We ran r²SCAN on MgCd2Zn2S5 (space group Imm2) (remark: without LO-TO splitting) and found that its highest Γ-point phonon frequency is 390 cm⁻¹.
When orthorhombic Ag3H2F (space group Immm) (at 1.5 GPa) is calculated with GGA-PBEsol (remark: without LO-TO splitting), the highest Γ-point phonon frequency is 854 cm⁻¹.
When two-layer pseudowollastonite (calcium metasilicate) (+2% biaxial strain in the (001) plane, other dimensions held) is calculated with GGA-PBEsol (remark: without LO-TO splitting), the highest Γ-point phonon frequency is 1123 cm⁻¹.
When HfW2N (space group Cmmm) is calculated with HSE03 (remark: without LO-TO splitting), the highest Γ-point phonon frequency is 604 cm⁻¹.
We ran HSE on monoclinic LaSr2NaSe4 (space group P2/m) (remark: without LO-TO splitting) and found that its highest Γ-point phonon frequency is 179 cm⁻¹.
When S (space group C2221) is calculated with rVV10 (remark: without LO-TO splitting), the highest Γ-point phonon frequency is 525 cm⁻¹. Experimentally, S (Fddd) has a highest zone-centre phonon of 477 cm⁻¹ (the highest of the modes with A_g symmetry, below 20 K, by vibrational spectroscopy).
We ran HISS on tetragonal Pd2PtSc (space group P4/mmm) (at 15 GPa) (remark: without LO-TO splitting) and found that its highest Γ-point phonon frequency is 251 cm⁻¹.
We ran WC on hexagonal BeCsAs (space group P-6m2) (remark: without LO-TO splitting) and found that its highest Γ-point phonon frequency is 521 cm⁻¹.
We ran LDA on trigonal Ba2H3Cl (space group P-3m1) (remark: without LO-TO splitting) and found that its highest Γ-point phonon frequency is 949 cm⁻¹.
When tetragonal Sb4AlP4As (space group I-4m2) is calculated with GGA-PBEsol (remark: without LO-TO splitting), the highest Γ-point phonon frequency is 419 cm⁻¹.
When AlB2-type vanadium diboride (space group P6/mmm) (-1.5% uniaxial strain along [0001]) is calculated with LDA (remark: without LO-TO splitting), the highest Γ-point phonon frequency is 950 cm⁻¹.
When orthorhombic GaTa3 (space group Pmmn) is calculated with GGA-PBEsol (remark: without LO-TO splitting), the highest Γ-point phonon frequency is 221 cm⁻¹.
We ran PET-OMAD-S (machine-learned potential) on HfTiZnIn (space group P4mm) (+2.4% biaxial strain in the (001) plane, other dimensions held) (remark: without LO-TO splitting) and found that its highest Γ-point phonon frequency is 211 cm⁻¹.
We ran r²SCAN on trigonal Al3In3N2As4 (space group P3m1) (remark: without LO-TO splitting) and found that its highest Γ-point phonon frequency is 724 cm⁻¹.
We ran LDA on orthorhombic AlGa3As2Sb2 (space group Pmm2) (remark: without LO-TO splitting) and found that its highest Γ-point phonon frequency is 358 cm⁻¹.
When tetragonal Lu4CS3 (space group I4/mmm) is calculated with PET-OMAD-S (machine-learned potential) (remark: without LO-TO splitting), the highest Γ-point phonon frequency is 488 cm⁻¹.